DFT results

[DFT-PBEsol] SnSiO₄ [Cmmm, orthorhombic], +1% biaxial strain parallel to (010): calculated lowest direct bandgap = 1.826 eV
[PBE0] CdZn₅O₆ [P3m1, trigonal], under an applied pressure of 16 GPa: calculated lowest direct bandgap = 2.341 eV
[MS2] Pb₂TiSnO₆ [Amm2, orthorhombic], strained +6.75% in shear between [001] and [010]: calculated lowest direct bandgap = 2.161 eV
[PBE+D3(BJ)] MgZnO₂ [C2/m, monoclinic]: calculated lowest direct bandgap = 2.385 eV; vs measured: MgZnO2 (alloy, P63mc): band gap = 4.5 eV (film)
[DFT-r2SCAN] low quartz (silica): calculated lowest direct bandgap = 6.888 eV; vs measured: SiO2 (P42/mnm): optical gap = 8.75 eV (single crystal, 290 K, optical absorption threshold)
[HSE06@PBE] pyrochlore cadmium pyrotantalate, strained +4.5% in shear between [001] and [110]: calculated lowest direct bandgap = 4.073 eV
[DFT-PBEsol] HfZr₂TiO₈ [Pm, monoclinic]: calculated lowest direct bandgap = 3.586 eV
[DFT-PBE] MgGa₂O₄ (magnesium gallate) [R3m, rhombohedral]: calculated lowest direct bandgap = 2.702 eV
[GW (G0W0@PBEsol)] wurtzite aluminum nitride [P6₃mc, hexagonal], +1.5% (0001) biaxial strain, out-of-plane dimension fixed: calculated lowest direct bandgap = 5.430 eV; vs measured: unstrained AlN (adamantine, P63mc): band gap = 6.2 eV (300 K)
[revPBE] HfSnSeS₃, two-dimensional (2D) nanosheet: calculated lowest direct bandgap = 0.304 eV
[GW (G0W0@LDA)] ScBN₂ [P3m1, trigonal]: calculated lowest direct bandgap = 3.110 eV
[HSE06@PBE] Cs₂LiSbI₆ [Fm3̄m, cubic], +0.75% biaxial strain parallel to (001): calculated lowest direct bandgap = 2.890 eV